First-principles data

CrSCl, atomically thin sheet, 2L, parallel, top-layer Cl over bottom-layer Cr by TM (remark: doubtful) → largest local spin magnetic moment μ_spin 2.967 μB
rhombohedral ordered CdSe0.25Te0.75 in R3m by DFT-r2SCAN (remark: doubtful: it includes the strain energy of another functional's geometry) → ΔEf -0.59 eV atom⁻¹
orthorhombic FeSrO2 in Cmcm by DFT-r2SCAN → magnetic moment per atom 1.00 Bohr magnetons per atom
trigonal Zr3Hf3CN in P3, superlattice with 1/1 periodicity by DFT-HSE06 → density of states N(E) averaged over approximately EF ± 0.4 eV 0.462 states/eV per atom
tetragonal RhRuMoW in P4mm, superlattice with 1/1 periodicity by PET-OMat-S (machine-learned potential) → volume 14.9 Å³ per atom
monoclinic Ga2In2P2AsSb in C2, superlattice with 3/3 periodicity by SevenNet-0 (machine-learned potential) → ΔEf -0.23 eV atom⁻¹
monoclinic SrSb2 in P21/m by DFT (LDA) → density of states N(E) averaged over approximately EF ± 0.4 eV 0.291 states/eV per atom
orthorhombic VNbAl2O8 in Pmma, superlattice with 2/2 periodicity by DFT (LDA) → computed band-gap energy 3.07 eV
rhombohedral AgAu in R-3m by vdW-DF3-opt1 → density of states N(E) averaged over approximately EF ± 0.4 eV 0.275 states/eV per atom
Sc4Ag2MgCu in C2/m, 2 + 2 superlattice by MACE-MPA-0 (machine-learned potential) → ΔEf -0.19 eV atom⁻¹
triclinic Zn2SiGeP2Sb2 in P1, superlattice with 1/1 periodicity by DFT-HSE06 → volume 23.4 Å³ per atom
AlInB4 in Pmmm, 1 + 1 superlattice by PBEsol+SOC → ΔEf 0.32 eV atom⁻¹
FeIr4ZnGa2 in P4/mmm by SevenNet-l3i5 (machine-learned potential) (remark: doubtful: it relaxed to a cell whose proportions differ from the given one's by over 8%) → volume 14.0 Å³ per atom
monoclinic ZrHfI4Cl2 in C2, superlattice with 1/1 periodicity by r2SCAN+D3(BJ) (remark: doubtful: the cell's symmetry or starting geometry may have kept it from a lower structure) → density of states N(E) averaged over approximately EF ± 0.4 eV 0.431 states/eV per atom
ScGaNb2O8 in P-1, 2 + 2 superlattice by DFT-PBEsol (remark: doubtful) → effective mass of electrons 1.67 mₑ
orthorhombic Ni5Cu5Ti2 in Pmma, superlattice with 2/2 periodicity by MACE-MPA-0 (machine-learned potential) → ΔEf -0.19 eV atom⁻¹
LaCoGa2Bi in P4/mmm by vdW-DF → volume 25.0 Å³ per atom
eta-Sn4Au in Ccce by DFT-PBEsol → volume 24.9 Å³ per atom [experiment: Sn4Au (Aea2): volume = 24.84 Å³/atom (diffraction)]
triclinic In2SeSH2 in P1, superlattice with 1/1 periodicity by HSE06+D3 → computed band-gap energy 2.42 eV
CuAl2-type Mo2B by RPA@r2SCAN → ΔEf -0.33 eV atom⁻¹ [experiment: formation enthalpy = -25.5 kcal/mol (298 K)]
tetragonal Ag2BaAs2 in I4/mmm by SCAN (remark: doubtful: it includes the strain energy of another functional's geometry) → ΔEf -0.57 eV atom⁻¹
trigonal ZnMnSr2O2Se2 in P3m1 by rSCAN (remark: doubtful: it includes the strain energy of another functional's geometry) → ΔEf -2.02 eV atom⁻¹
trigonal FeZr3Hf3Se2 in P31m, superlattice with 2/2 periodicity by MACE-MPA-0 (machine-learned potential) → G_Hill 53.37 GPa, VRH Young's modulus 142.8 GPa, Poisson's ratio νH in the Hill approximation 0.338, polycrystalline longitudinal sound velocity 4.700 km/s, transverse elastic wave velocity in the polycrystal 2.327 km/s, Debye temperature from elastic constants 290.7 K
orthorhombic MgSiAsP in I212121, superlattice with 1/1 periodicity by PET-MAD-S 1.6 (machine-learned potential) → volume 22.2 Å³ per atom
monoclinic GeBiSe in C2/m by r2SCAN+D3(BJ) → ΔEf -0.08 eV atom⁻¹
LaCuAuGe2 in I-4m2 by DFT-r2SCAN → volume 19.5 Å³ per atom
Cr3N in P6322 by DFT-r2SCAN → density of states N(E) averaged over approximately EF ± 0.4 eV 0.956 states/eV per atom
trigonal NbTiC in P-3m1, superlattice with 4/4 periodicity by DFT-PBEsol → volume 13.4 Å³ per atom
trigonal GaAlAg2S4 in P3m1, superlattice with 1/1 periodicity by DFT-HSE06 → mh* (harmonic average over directions) 0.596 mₑ
orthorhombic Pt3Al3Co2Rh4 in Cmmm, superlattice with 1/1 periodicity by TASK → density of states N(E) averaged over approximately EF ± 0.4 eV 0.800 states/eV per atom, spin polarization ratio near the Fermi energy -44.99 %, largest local spin magnetic moment μ_spin 1.970 μB
rhombohedral CoBa2Ge in R3m by vdW-DF2 → density of states N(E) averaged over approximately EF ± 0.4 eV 1.173 states/eV per atom
TiFeIrAl in F-43m by DFT-PBEsol → computed band-gap energy 0.20 eV